DFT results

- SrCa2AsBr3 [P4/mmm]: GGA-PBEsol (remark: doubtful) static dielectric constant 12.3
- TlKCl2 [P4/mmm, no. 123]: GGA-PBE volume 33.6 Å³/atom
- ZrTiAl2Sb2 [F222], As substituting for Sb, 12.5% As: r²SCAN density of states within about 0.4 eV of the Fermi level 0.420 states/eV per atom
- rutile-type SiO2, (100) surface, 8.5 Å thick film: r²SCAN computed smallest direct gap 5.624 eV [measured: bulk SiO2 (P42/mnm): optical gap = 8.75 eV (single crystal, 290 K, optical absorption threshold)]
- GaInPAs [R3m, no. 160], (11-20) surface, 8.3 Å thick film: DFT-LDA (remark: doubtful: it includes the strain energy of another functional's geometry) surface energy 0.78 J/m2
- PtSeTe [P3m1, no. 156], sheet, 3 ML: r2SCAN+D3(BJ)-ATM computed band gap 0.00 eV
- Mo4WTaP6 [Pmm2, no. 25], neutral P monovacancy (VP) (site 3 of 4), 24-atom supercell, elemental reference states: vdW-DF-cx (remark: doubtful: it includes the strain energy of another functional's geometry) formation energy 3.51 eV
- ZrHfSr2S5O [Cm, no. 8]: BLYP electron effective mass 0.36 m_e
- MoWTe4 [Pm, no. 6]: GGA-PBE density of states within about 0.4 eV of the Fermi level 0.335 states/eV per atom
- LiBr, (001) film, roughly 14 Å in thickness, outermost Li sites occupied by Cu: GGA-PBEsol ionization potential 4.86 eV
- Ca6SiGeO2 [Imm2]: PBEsol+D3(BJ) computed band gap 0.00 eV [measured: Ca6SiGeO2 (alloy, Pnma): band gap = 0.84 eV (diffuse reflectance)]
- GeC [R-3m, no. 166], (11-20) surface, 6.5 Å thick film: CHGNet 0.3.0 (machine-learned potential) surface energy 0.40 J/m2
- body-centered tetragonal ZnO, (110) surface, 5.9 Å thick film: r2SCAN+D3(BJ) computed smallest direct gap 1.941 eV [measured: bulk ZnO (wurtzite, P63mc): band gap = 3.37 eV (bulk)]
- PtCo [Pmma, no. 51], (001) surface, 18.2 Å thick film: AM05 (remark: doubtful: it includes the strain energy of another functional's geometry) surface energy 2.31 J/m2
- W2NbS5Se [Cm, no. 8], sheet, 1-layer slab: PBE+D3(BJ) density of states within about 0.2 eV of the Fermi level 0.387 states/eV per atom
- Sn3CdO4, Ag substitutional on Sn (AgSn) (site 2 of 2) in a sheet, dopant: Ag, 16.7%: PBE+D3 density of states within about 0.4 eV of the Fermi level 0.275 states/eV per atom
- 3R-WS2, Cr substitutional on W (CrW), 1-in-16 replacement: GGA-PBE (remark: doubtful) computed widest gap near the Fermi level 0.768 eV, computed gap between filled and empty levels 0.768 eV [measured: undoped WS2 (3R, R3m): optical gap = 2.07 eV]
- L11 PtCu [R-3m], (10-10) surface, 5.4 Å film: GGA-PBEsol density of states within about 0.2 eV of the Fermi level 0.809 states/eV per atom
- zinc-blende CdSe [F-43m, no. 216], (110) surface, 11.0 Å thick film: GGA-PBE mean distance to the nearest neighbour 2.643 Å, distance between the film's outermost nuclei 9.127 Å, shortest distance between two atoms 2.614 Å
- Ni2MgSn [Fm-3m], (110) surface, 6.5 Å film: GGA-PBE (remark: doubtful: it includes the strain energy of another functional's geometry) surface energy 0.97 J/m2
- PtIrTi2Si4 [Pm, no. 6], Hf substitutional on Ti (HfTi) (site 2 of 2), 1-in-8 replacement: r²SCAN density of states within about 0.4 eV of the Fermi level 0.400 states/eV per atom
- Rh, (111) surface, 6.6 Å thick film: r²SCAN mean distance to the nearest neighbour 2.642 Å, distance between the film's outermost nuclei 4.274 Å, shortest distance between two atoms 2.642 Å
- NiPtRu2 [C2/m, no. 12], (010) surface, 8.1 Å thick film: GGA-PBE work function 4.76 eV
- NbHfCN [R3m, no. 160], Ta substitutional on Nb (TaNb), 1-in-7 replacement: GGA-PBEsol lattice constant a 3.162 Å, lattice constant c 15.59 Å, mean distance from the doped site to its 6 nearest neighbours 2.212 Å, change in volume per atom -0.011 %